Relaxed structures from a DFT study of Ti on Zn's site in ZnTe (F-43m)

They can include metastable forms and reference structures, such as a clean host or a free molecule. Learned potentials proposed many of the starting structures, and made any amorphous part.

A periodic cell (Te27TiZn26, charge +2), relaxed in DD-RSH-CAM:
54
Lattice="9.1221 0 -9.1221 0 9.1221 -9.1221 9.1221 9.1221 0" pbc="T T T"
Te 10.587 10.603 -16.783
Te 13.677 13.673 -16.704
Te 16.704 16.721 -16.703
Te 10.642 7.612 -13.667
Te 7.615 10.637 -13.658
Te 13.683 10.667 -13.683
Te 10.663 13.673 -13.69
Te 16.704 13.675 -13.676
Te 13.683 16.706 -13.683
Zn 6.097 6.101 -12.145
Zn 9.127 9.123 -12.134
Zn 12.148 12.153 -12.145
Te 13.688 13.675 -10.66
Te 10.669 16.723 -10.657
Te 10.636 4.583 -10.636
Te 7.603 7.603 -10.64
Te 13.669 7.61 -10.641
Te 4.587 10.638 -10.629
Te 10.64 10.64 -10.639
Te 16.765 10.619 -10.594
Te 7.614 13.67 -10.632
Zn 9.122 6.113 -9.121
Zn 6.109 9.123 -9.116
Zn 12.136 9.121 -9.126
Zn 9.123 12.142 -9.12
Ti 9.112 18.164 -9.131
Zn 6.034 3.095 -9.046
Zn 3.102 6.035 -9.05
Te 7.608 4.583 -7.606
Te 4.578 7.613 -7.599
Te 10.64 7.602 -7.603
Te 7.605 10.64 -7.603
Te 13.656 10.635 -7.613
Te 10.631 13.669 -7.611
Zn 3.042 3.057 -6.077
Zn 6.072 6.082 -6.066
Zn 12.148 6.101 -6.096
Zn 9.118 9.12 -6.106
Zn 6.099 12.154 -6.096
Zn 6.022 0.093 -6.02
Zn 9.054 3.093 -6.037
Zn 0.066 6.035 -6.019
Zn 3.081 9.083 -6.04
Te 4.56 4.554 -4.561
Te 7.605 7.609 -4.572
Te 10.629 10.635 -4.585
Zn 3.104 0.094 -3.1
Zn 0.072 3.095 -3.084
Zn 9.066 6.034 -3.096
Zn 3.053 6.082 -3.051
Zn 6.041 9.082 -3.081
Zn 6.082 3.059 -3.041
Zn 3.085 3.093 -0.069
Zn 6.024 6.033 -0.063

A periodic cell (Te27TiZn26, charge +1, net moment 1 μB), relaxed in DD-RSH-CAM:
54
Lattice="9.1221 0 -9.1221 0 9.1221 -9.1221 9.1221 9.1221 0" pbc="T T T"
Te 10.653 10.638 -16.739
Te 13.669 13.668 -16.712
Te 16.638 16.683 -16.684
Te 10.638 7.609 -13.678
Te 7.613 10.644 -13.671
Te 13.681 10.655 -13.684
Te 10.654 13.674 -13.687
Te 16.712 13.675 -13.678
Te 13.683 16.714 -13.683
Zn 6.092 6.096 -12.151
Zn 12.156 12.159 -12.152
Zn 9.124 9.127 -12.147
Te 13.695 13.67 -10.652
Te 10.734 16.686 -10.677
Te 10.637 4.573 -10.641
Te 7.603 7.604 -10.64
Te 13.666 7.605 -10.648
Te 10.641 10.641 -10.639
Te 4.584 10.651 -10.639
Te 16.703 10.65 -10.636
Te 7.612 13.683 -10.636
Zn 6.062 3.073 -9.079
Zn 3.101 6.042 -9.074
Zn 9.123 6.101 -9.12
Zn 6.095 9.128 -9.121
Zn 12.152 9.128 -9.12
Zn 9.123 12.156 -9.121
Ti 9.113 18.154 -9.131
Te 7.609 4.573 -7.6
Te 4.581 7.606 -7.593
Te 10.641 7.604 -7.603
Te 7.603 10.641 -7.603
Te 13.662 10.649 -7.603
Te 10.632 13.681 -7.606
Zn 3.035 3.059 -6.074
Zn 9.096 3.066 -6.064
Zn 6.086 6.084 -6.068
Zn 12.153 6.095 -6.09
Zn 3.064 9.108 -6.059
Zn 9.121 9.126 -6.093
Zn 6.089 12.158 -6.089
Zn 6.037 0.064 -6.037
Zn 0.028 6.06 -6.045
Te 4.561 4.561 -4.561
Te 7.607 7.609 -4.562
Te 10.632 10.643 -4.572
Zn 3.09 0.065 -3.082
Zn 0.032 3.07 -3.057
Zn 9.1 6.062 -3.07
Zn 6.054 9.107 -3.064
Zn 6.09 3.061 -3.045
Zn 3.039 6.084 -3.049
Zn 3.058 3.068 -0.036
Zn 6.024 6.041 -0.039

A periodic cell (Te27TiZn26, net moment 2 μB), relaxed in DD-RSH-CAM with forces of up to 0.10 eV/Å left:
54
Lattice="9.1221 0 -9.1221 0 9.1221 -9.1221 9.1221 9.1221 0" pbc="T T T"
Te 10.686 10.688 -16.68
Te 13.672 13.671 -16.72
Te 16.659 16.655 -16.659
Zn 9.127 6.067 -15.178
Zn 12.175 9.132 -15.191
Te 10.643 7.603 -13.685
Te 7.601 10.642 -13.683
Te 13.681 10.651 -13.685
Te 10.646 13.671 -13.694
Te 16.721 13.673 -13.673
Te 13.683 16.726 -13.682
Zn 9.129 3.057 -12.167
Zn 6.086 6.09 -12.158
Zn 12.165 6.092 -12.163
Zn 9.122 9.128 -12.163
Zn 15.19 9.133 -12.175
Zn 12.161 12.166 -12.159
Te 16.677 10.691 -10.688
Te 10.707 16.656 -10.705
Te 10.646 4.566 -10.645
Te 7.604 7.603 -10.639
Te 13.685 7.603 -10.642
Te 4.561 10.643 -10.642
Te 10.64 10.639 -10.639
Te 7.603 13.687 -10.64
Te 13.692 13.673 -10.643
Zn 6.076 3.057 -9.113
Zn 12.168 3.055 -9.126
Zn 3.066 6.066 -9.116
Zn 9.123 6.086 -9.12
Zn 15.179 6.065 -9.124
Zn 6.08 9.128 -9.121
Zn 12.166 9.128 -9.119
Zn 9.123 12.17 -9.12
Ti 9.118 18.204 -9.125
Te 7.598 4.566 -7.597
Te 4.559 7.603 -7.599
Te 10.64 7.603 -7.603
Te 7.604 10.639 -7.604
Te 13.684 10.643 -7.6
Te 10.642 13.687 -7.602
Zn 6.067 0.013 -6.065
Zn 3.039 3.046 -6.08
Zn 9.117 3.055 -6.075
Zn 6.082 6.093 -6.077
Zn 12.161 6.09 -6.083
Zn 9.124 9.128 -6.078
Zn 6.085 12.167 -6.083
Te 4.561 4.559 -4.561
Te 7.602 7.604 -4.557
Te 10.642 10.642 -4.558
Zn 3.057 0.013 -3.053
Zn 9.121 6.065 -3.064
Zn 6.084 3.047 -3.038

A periodic cell (Te27TiZn26, charge -1, net moment 3 μB), relaxed in DD-RSH-CAM:
54
Lattice="9.1221 0 -9.1221 0 9.1221 -9.1221 9.1221 9.1221 0" pbc="T T T"
Zn 12.062 12.057 -18.171
Zn 15.176 15.199 -18.001
Te 10.448 10.438 -16.936
Te 16.818 16.827 -16.759
Te 13.63 13.606 -16.692
Zn 12.069 9.218 -15.308
Zn 9.204 12.049 -15.321
Zn 9.104 6.137 -15.216
Zn 6.126 9.111 -15.217
Zn 15.242 12.185 -15.169
Zn 12.191 15.22 -15.178
Te 10.675 7.624 -13.675
Te 7.618 10.672 -13.674
Te 13.65 10.652 -13.726
Te 10.676 13.601 -13.749
Te 16.762 13.692 -13.654
Te 13.702 16.739 -13.666
Zn 6.1 6.095 -12.15
Zn 9.139 9.145 -12.167
Zn 9.36 15.184 -12.197
Zn 9.114 3.023 -12.094
Zn 12.206 6.132 -12.129
Zn 3.029 9.109 -12.119
Zn 15.241 9.394 -12.127
Zn 6.113 12.212 -12.136
Zn 12.201 12.184 -12.137
Te 10.685 4.578 -10.623
Te 7.624 7.616 -10.627
Te 13.766 7.64 -10.603
Te 4.578 10.67 -10.633
Te 10.662 10.655 -10.623
Te 13.715 13.689 -10.614
Te 7.632 13.76 -10.613
Te 10.606 16.817 -10.559
Te 16.905 10.588 -10.466
Zn 6.151 3.022 -9.137
Zn 3.031 6.134 -9.149
Zn 9.141 6.083 -9.106
Zn 6.085 9.144 -9.11
Zn 12.205 9.153 -9.088
Zn 9.15 12.209 -9.1
Te 7.624 4.574 -7.567
Te 4.575 7.619 -7.579
Te 10.664 7.614 -7.583
Te 7.629 10.652 -7.587
Te 13.711 10.674 -7.574
Te 10.667 13.716 -7.581
Zn 3.061 3.076 -6.063
Zn 6.117 6.127 -6.045
Zn 9.158 9.149 -6.038
Te 4.585 4.594 -4.539
Te 7.642 7.634 -4.482
Te 10.674 10.672 -4.535
Ti 7.676 7.667 -1.446

A periodic cell (Te27TiZn26, charge -2, net moment 2 μB), relaxed in DD-RSH-CAM:
54
Lattice="9.1221 0 -9.1221 0 9.1221 -9.1221 9.1221 9.1221 0" pbc="T T T"
Zn 12.057 12.053 -18.172
Zn 15.124 15.234 -18.027
Te 10.493 10.418 -16.889
Te 16.819 16.831 -16.806
Te 13.643 13.59 -16.695
Zn 9.198 12.045 -15.325
Zn 15.239 18.221 -15.255
Zn 9.091 6.162 -15.235
Zn 12.126 9.233 -15.249
Zn 15.249 12.173 -15.163
Zn 12.198 15.193 -15.179
Te 10.671 7.623 -13.669
Te 7.599 10.667 -13.682
Te 13.712 10.652 -13.663
Te 10.688 13.574 -13.743
Te 16.762 13.711 -13.664
Te 13.69 16.753 -13.677
Zn 6.087 6.105 -12.158
Zn 9.135 9.153 -12.168
Zn 9.365 15.205 -12.245
Zn 12.185 6.128 -12.096
Zn 15.297 9.342 -12.067
Zn 18.193 12.115 -12.105
Zn 6.122 12.234 -12.13
Zn 12.212 12.167 -12.125
Zn 12.117 18.221 -12.12
Te 10.661 4.546 -10.637
Te 7.624 7.613 -10.625
Te 13.687 7.642 -10.558
Te 4.573 10.669 -10.649
Te 10.651 10.657 -10.608
Te 13.703 13.71 -10.609
Te 7.637 13.806 -10.624
Te 10.558 16.821 -10.554
Te 17.009 10.603 -10.369
Zn 3.013 6.162 -9.153
Zn 15.263 12.108 -9.186
Zn 9.138 6.056 -9.105
Zn 12.178 9.132 -9.058
Zn 6.084 9.153 -9.11
Zn 9.137 12.239 -9.115
Te 7.606 4.541 -7.588
Te 4.585 7.62 -7.574
Te 10.662 7.579 -7.58
Te 7.645 10.657 -7.594
Te 13.689 10.689 -7.578
Te 10.666 13.727 -7.579
Zn 6.156 6.128 -6.054
Zn 9.186 9.129 -6.059
Zn 3.075 3.095 -6.048
Te 10.671 10.686 -4.551
Te 4.592 4.629 -4.53
Te 7.707 7.622 -4.542
Ti 7.63 7.696 -1.492

A periodic cell (Te27TiZn26, charge -4), relaxed in DD-RSH-CAM:
54
Lattice="9.1221 0 -9.1221 0 9.1221 -9.1221 9.1221 9.1221 0" pbc="T T T"
Zn 15.256 15.279 -18.029
Ti 9.635 9.604 -17.774
Te 13.587 13.617 -16.94
Te 16.867 16.872 -16.714
Te 11.126 11.086 -16.285
Zn 14.977 12.178 -15.242
Zn 12.164 14.992 -15.222
Zn 9.046 6.145 -15.1
Zn 6.123 9.06 -15.118
Te 13.605 10.492 -13.774
Te 10.458 13.6 -13.8
Te 16.638 13.637 -13.722
Te 13.651 16.626 -13.727
Te 10.647 7.635 -13.6
Te 7.594 10.679 -13.607
Zn 12.151 12.178 -12.384
Zn 6.109 6.095 -12.153
Zn 9.102 3.168 -12.104
Zn 12.244 6.225 -12.087
Zn 3.149 9.083 -12.134
Zn 9.147 9.19 -12.107
Zn 15.286 9.422 -12.117
Zn 6.173 12.28 -12.091
Zn 9.374 15.276 -12.126
Te 4.665 10.686 -10.659
Te 13.672 13.635 -10.729
Te 10.733 4.647 -10.625
Te 7.641 7.604 -10.61
Te 13.825 7.716 -10.586
Te 10.694 10.723 -10.607
Te 7.686 13.835 -10.584
Te 16.891 10.706 -10.488
Te 10.699 16.858 -10.515
Zn 3.167 6.127 -9.185
Zn 6.152 3.153 -9.146
Zn 9.183 6.096 -9.073
Zn 6.127 9.165 -9.102
Zn 12.234 9.192 -9.081
Zn 9.172 12.271 -9.067
Te 4.657 7.619 -7.582
Te 10.707 7.644 -7.551
Te 7.633 10.715 -7.56
Te 7.653 4.624 -7.524
Te 13.771 10.709 -7.537
Te 10.705 13.802 -7.54
Zn 8.371 2.046 -7.011
Zn 2.073 8.295 -7.049
Zn 3.096 3.117 -6.026
Zn 6.195 6.199 -6.017
Zn 9.176 9.194 -6.035
Te 4.629 4.664 -4.506
Te 10.711 10.709 -4.482
Te 7.689 7.703 -4.436
Zn 2.104 2.062 -0.822

A periodic cell (Te27TiZn26, charge -2), relaxed in DD-RSH-CAM:
54
Lattice="9.1221 0 -9.1221 0 9.1221 -9.1221 9.1221 9.1221 0" pbc="T T T"
Zn 12.096 12.094 -18.149
Zn 15.218 15.242 -18.128
Te 10.498 10.479 -16.882
Te 16.861 16.88 -16.818
Te 13.689 13.661 -16.713
Zn 12.11 9.231 -15.263
Zn 9.223 12.088 -15.283
Zn 18.187 15.267 -15.261
Zn 15.252 18.21 -15.257
Zn 15.228 12.182 -15.166
Zn 12.206 15.208 -15.172
Te 10.657 7.609 -13.692
Te 13.711 10.628 -13.665
Te 7.606 10.665 -13.691
Te 10.665 13.656 -13.695
Te 16.765 13.689 -13.656
Te 13.704 16.754 -13.663
Zn 6.095 6.09 -12.152
Zn 9.136 9.146 -12.18
Zn 9.254 15.236 -12.158
Zn 12.18 6.135 -12.113
Zn 15.292 9.264 -12.079
Zn 18.201 12.098 -12.089
Zn 6.119 12.199 -12.131
Zn 12.207 12.18 -12.149
Zn 12.113 18.21 -12.11
Te 10.667 4.551 -10.634
Te 7.624 7.614 -10.626
Te 13.668 7.677 -10.585
Te 4.563 10.665 -10.642
Te 10.658 10.653 -10.632
Te 7.661 13.681 -10.604
Te 13.711 13.688 -10.606
Te 10.55 16.871 -10.51
Te 16.953 10.54 -10.414
Zn 15.275 12.096 -9.169
Zn 12.11 15.263 -9.179
Zn 9.139 6.064 -9.108
Zn 6.074 9.145 -9.111
Zn 12.166 9.159 -9.066
Zn 9.165 12.184 -9.087
Te 7.613 4.547 -7.584
Te 4.559 7.608 -7.593
Te 10.664 7.587 -7.581
Te 7.623 10.651 -7.589
Te 13.692 10.68 -7.569
Te 10.669 13.708 -7.577
Zn 6.13 6.127 -6.07
Zn 9.182 9.155 -6.072
Zn 3.079 3.099 -6.043
Te 7.663 7.662 -4.576
Te 4.601 4.616 -4.521
Te 10.677 10.679 -4.548
Ti 7.693 7.693 -1.425

A periodic cell (Te27TiZn26, charge -2, net moment 2 μB), relaxed in DD-RSH-CAM with forces of up to 0.13 eV/Å left:
54
Lattice="9.1221 0 -9.1221 0 9.1221 -9.1221 9.1221 9.1221 0" pbc="T T T"
Zn 12.061 12.062 -18.163
Zn 15.141 15.226 -18.026
Te 10.462 10.43 -16.917
Te 16.832 16.841 -16.803
Te 13.643 13.607 -16.699
Zn 12.094 9.234 -15.278
Zn 9.207 12.057 -15.318
Zn 15.248 18.215 -15.251
Zn 9.088 6.149 -15.236
Zn 15.241 12.172 -15.167
Zn 12.2 15.209 -15.177
Te 10.672 7.615 -13.679
Te 13.688 10.643 -13.686
Te 7.61 10.672 -13.682
Te 10.679 13.598 -13.74
Te 16.763 13.701 -13.665
Te 13.696 16.757 -13.67
Zn 6.091 6.096 -12.156
Zn 9.138 9.147 -12.174
Zn 9.363 15.209 -12.232
Zn 12.196 6.14 -12.096
Zn 15.269 9.326 -12.096
Zn 18.209 12.119 -12.103
Zn 6.127 12.225 -12.125
Zn 12.206 12.17 -12.133
Zn 12.12 18.216 -12.111
Te 10.672 4.555 -10.639
Te 7.625 7.611 -10.626
Te 13.704 7.666 -10.563
Te 4.572 10.674 -10.638
Te 10.656 10.653 -10.614
Te 13.702 13.701 -10.608
Te 7.65 13.796 -10.616
Te 10.56 16.831 -10.539
Te 16.956 10.594 -10.42
Zn 3.011 6.149 -9.158
Zn 15.264 12.111 -9.168
Zn 9.141 6.056 -9.105
Zn 6.08 9.148 -9.109
Zn 12.187 9.133 -9.053
Zn 9.15 12.217 -9.103
Te 7.607 4.551 -7.579
Te 4.573 7.618 -7.576
Te 10.664 7.584 -7.582
Te 7.638 10.654 -7.592
Te 13.705 10.685 -7.571
Te 10.673 13.719 -7.572
Zn 6.151 6.138 -6.05
Zn 9.19 9.127 -6.058
Zn 3.083 3.092 -6.038
Te 4.597 4.627 -4.525
Te 7.694 7.649 -4.53
Te 10.675 10.681 -4.539
Ti 7.638 7.662 -1.484
